Simulation summary

compound, space group, system, lab value, method, remark, result
Ti2ZrN3, #139, "Sn substituting for Ti (Sn_Ti), 1 in 10", -, LDA, doubtful: it includes the strain energy of another functional's geometry, substitutional energy 6.7 eV
cubic boron phosphide, -, "(110) surface, 19.2 Å film", -, PET-OMAD-S (machine-learned potential), -, surface energy 2.2 J/m²
zirconium pyrophosphate, #205, "N substituting for O (N_O) (next to 2 P), 1 in 28", -, PBEsol, -, total magnetic moment per cell 1 Bohr magnetons; highest spin magnetic moment among all atomic sites 0.600 Bohr magnetons
MoRu, #187, -, -, r²SCAN, -, a 2.753 Å; c-axis lattice parameter 4.427 Å; ρ_calc 11.26 g/cc; nearest-neighbor distance averaged over all atoms 2.725 Å; minimum atomic pair distance r_min 2.725 Å
WTeS, C2/m, "sheet, 2 layers", -, PBE+D3(BJ), -, computed E_gap 0.9 eV
MgZnO2, Pmc21, "(010) surface, 22.4 Å film", -, r²SCAN+rVV10, -, surface energy 1.6 J/m²
ordered Al0.5In1.5O3, #146, -, -, SevenNet-l3i5 (machine-learned potential), -, mean atomic volume 12 Å³/atom
tetragonal lead(II) oxide, -, "2D sheet, 1 layer", -, rev-vdW-DF2, -, electron affinity (EA) 2.3 eV
yttrium niobate, #13, "(001) surface, 5.3 Å film", -, LDA, -, electron affinity (EA) 3.3 eV
ordered In0.5Al0.5N, #156, -, -, r²SCAN+D3(BJ), -, highest zone-center phonon frequency of the computed cell 732.9 cm^-1
wurtzite zinc telluride, -, "(10-10) surface, 14.8 Å film", "ZnTe (F-43m): surface energy 0.56 J/m² ((110) face, fracture energy, fracture experiments)", PBEsol, -, surface energy 0.3 J/m²
TiTaSi2, R-3m, "(11-20) surface, 3.6 Å film", -, PET-OMat-S (machine-learned potential), -, surface energy 1.7 J/m²
NiPdGe2, Pmn21, "(100) surface, 3.5 Å film", -, PBEsol, -, computed E_gap 0.0 eV
RuCuAl4, #166, "In substituting for Al (In_Al) (10-fold site), 1 in 16", -, r²SCAN, doubtful: it includes the strain energy of another functional's geometry, substitutional energy 0.8 eV
Fe2PtPd, #47, -, -, revPBE, -, density of states within about 0.2 eV of the Fermi energy 0.626 states/eV per atom; degree of spin polarisation around E_F -47.13 %; highest spin magnetic moment among all atomic sites 2.906 Bohr magnetons
InAl2Sb3, #156, "(11-20) surface, 6.7 Å film", -, HSE06@PBE, -, VBM depth below vacuum 5.1 eV
corundum vanadium sesquioxide, -, -, ordered moment 1.2 μB (for V), PBEsol, -, highest spin magnetic moment among all atomic sites 1.018 Bohr magnetons
Al3NP2, P3m1, "neutral Li interstitial, 24-atom cell, from the pure elements", -, PBE+D3, doubtful: it includes the strain energy of another functional's geometry, E_form -0.4 eV
LaNiSi, #109, "Zn substituting for Ni (Zn_Ni), under -1.5% of biaxial strain in the (001) plane (on the ordered crystal's own axes), 1 in 10", -, r²SCAN+rVV10, -, density of states within about 0.4 eV of the Fermi energy 0.703 states/eV per atom
Al2Cu, #164, -, Al2Cu (I4/mcm): volume 14.96 Å³/atom (diffraction), EAM (force field), doubtful: it relaxed to a cell whose proportions differ from the given one's by over 8%, mean atomic volume 14 Å³/atom
Sb2Se2Te, #166, "2D sheet, 3 layers", -, PBE+D3(BJ), -, VBM depth below vacuum 5.0 eV
ordered Sn0.125Ge0.875, #25, -, -, rev-vdW-DF2, -, computed energy separation between the highest filled and lowest empty states 0.000 eV
lanthanum nickel borocarbide, #139, -, a = 3.793 Å (298 K), PBE, -, a 3.789 Å; c-axis lattice parameter 9.837 Å; ρ_calc 6.817 g/cc; nearest-neighbor distance averaged over all atoms 1.902 Å; minimum atomic pair distance r_min 1.493 Å
BSbO4, #141, "(110) surface, 8.9 Å film", -, r²SCAN, -, electron affinity (EA) 6.3 eV
Co2NiSi6, #164, "Ge substituting for Si (Ge_Si) (next to 4 Co), 1 in 24", -, PBEsol, -, substitutional energy 0.7 eV
Ge5Si, #44, "(010) surface, 6.1 Å film, hydrogen-capped", -, PBE, -, surface energy referenced to the bulk and molecular H2 0.345 J/m²
ordered MnSi0.5Ge0.5, #4, -, "MnSi0.5Ge0.5 (alloy, B20 cubic chiral, P213): saturation moment per atom 0.5 μB (high-field magnetization)", LDA, -, net magnetization 0.4 μB/atom
ordered Ga0.4Al0.6As, #160, "(11-20) surface, 8.1 Å film", -, PBE, -, nearest-neighbor distance averaged over all atoms 2.463 Å; film thickness (nucleus to nucleus) 6.628 Å; minimum atomic pair distance r_min 2.446 Å
nitratine (NaNO3), R-3c, "Cd substituting for Na, 1 in 8", -, r²SCAN, -, total magnetic moment per cell 0.999 Bohr magnetons; highest spin magnetic moment among all atomic sites 0.079 Bohr magnetons
BaLaGaO4, #107, "(100) surface, 9.9 Å film", -, optB88-vdW, doubtful: it includes the strain energy of another functional's geometry, surface energy 1.2 J/m²
HfTiO4, P21/m, "(010) surface, 3.6 Å film", -, HSEsol, -, VBM depth below vacuum 9.0 eV
ordered InSe0.5S0.5, #160, "neutral S-site vacancy (V_S), 28-atom cell, from the pure elements", -, PET-MAD-S 1.6+D3(BJ) (machine-learned potential), -, E_form 3.0 eV